ordered Al<sub>0.25</sub>Ga<sub>0.75</sub>As in Cm, #8, Cm ordering, 46% unlike pairs by PET-OMAD-S (machine-learned potential) → cell volume per atom 22.8 Å³ per atom
hcp Zr by TPSS → density of states within about 0.2 eV of the Fermi energy 0.983 states/eV per atom
S<sub>2</sub>MoO<sub>9</sub> in P4/mmm, #123 by GGA-PBEsol (remark: without LO-TO splitting) → maximum zone-center phonon frequency (no LO-TO splitting) 849 cm-1
PtNiPr<sub>2</sub>O<sub>6</sub> in P2<sub>1</sub>/c, #14 by PBE+U → cell volume per atom 12.6 Å³ per atom
CsN<sub>2</sub> in I4/mmm, #139 by PET-OMAD-S (machine-learned potential) (remark: without LO-TO splitting) → maximum zone-center phonon frequency (no LO-TO splitting) 1928 cm-1
FeB-type TiSi by LAK → density of states within about 0.2 eV of the Fermi energy 0.258 states/eV per atom
VMo<sub>3</sub>S<sub>8</sub> in P-6m2, #187, under biaxial strain of -3% in the (0001) plane by PBE+D3(BJ) → density of states within about 0.4 eV of the Fermi energy 0.190 states/eV per atom, degree of spin polarisation around E<sub>F</sub> -12.15 %, maximum spin magnetic moment on a single atom 0.576 μ_B, total energy per atom referenced to zero strain 27.75 meV atom⁻¹, avg. in-plane stress (+ = tension) -8.934 GPa
Tb2NdMn11B4 in P6/mmm by GGA-PBE (remark: 4f levels left out) → calculated band gap on the k-point mesh, which may exceed the true gap (0 if below 0.1 eV) 0.00 eV
ZnCd<sub>4</sub>Mg<sub>2</sub>Se<sub>7</sub> in R3m, #160 by PET-OMAD-S (machine-learned potential) → cell volume per atom 26.7 Å³ per atom
Sc5InN6 in C2/m by GGA-PBE → electron effective mass 0.42 m_0
gamma-KNO<sub>3</sub>, +2% uniaxial strain parallel to [1-100] by DFT-LDA (remark: doubtful: it relaxed to a cell whose proportions differ from the given one's by over 8%) → total energy per atom referenced to zero strain 0.622 meV atom⁻¹, applied uniaxial stress (σ > 0 for tension) 0.812 GPa
CoMn<sub>2</sub>Rb<sub>2</sub>O<sub>4</sub> in C2/c, #15 by r²SCAN → total magnetic moment per atom 0.00 μB/atom
B<sub>6</sub>N<sub>5</sub>P in Cm, #8, under biaxial strain of +2% in the (010) plane by r2SCAN+D3(BJ)-ATM → electron effective mass 0.47 m_0
wurtzite ZnSe in P6<sub>3</sub>mc, #186 by GGA-PBEsol (remark: doubtful) → mean clamped-ion dielectric constant 7.262 [measured: ZnSe (F-43m): electronic permittivity = 5.9]
CdC2Se2 in Pc by revTPSS (remark: doubtful: it includes the strain energy of another functional's geometry) → E<sub>form</sub> 0.83 eV atom⁻¹
ordered Sc<sub>0.4</sub>In<sub>0.2</sub>Al<sub>0.2</sub>Ga<sub>0.2</sub>N in Cm, #8 by HSE → calculated E<sub>g</sub> 2.98 eV
SiSe<sub>2</sub> in P3<sub>1</sub>21, #152 by HSE06@PBE → calculated min. direct gap 2.686 eV
Zn4S3Se in Pm by GGA-PBEsol (remark: without LO-TO splitting) → maximum zone-center phonon frequency (no LO-TO splitting) 333 cm-1
ScI<sub>3</sub>O<sub>9</sub> in P6<sub>3</sub>, #173 by GGA-PBEsol → E<sub>form</sub> -1.08 eV atom⁻¹
NbHf<sub>2</sub>TiO<sub>8</sub> in C2/m, #12 by BLYP (remark: doubtful: it includes the strain energy of another functional's geometry) → E<sub>form</sub> -3.44 eV atom⁻¹
SbAs in R3m, #160, [11-20], [0001] shear strain component = +1.5% by DFT-LDA → lowest zone-center optical phonon frequency (negative if imaginary) 119.7 cm-1
SnTiSr<sub>2</sub>O<sub>6</sub> in P4/mmm, #123 by GGA-PBEsol (remark: doubtful) → electron effective mass 0.64 m_0
antifluorite Na<sub>2</sub>Te, +0.8% uniaxial strain parallel to [111] by GGA-PBE → lowest zone-center optical phonon frequency (negative if imaginary) 126.6 cm-1, mean clamped-ion dielectric constant 4.329
Ta<sub>2</sub>Zn<sub>4</sub>O<sub>9</sub> in P-3c1, #165, biaxially strained by -1.5% in the (0001) plane, cell otherwise fixed by r²SCAN → average nearest-neighbor distance ⟨d<sub>NN</sub>⟩ 1.939 Å, shortest center-to-vertex distance in the O coordination polyhedron 1.889 Å, maximum distance from O to its first-shell neighbors 2.270 Å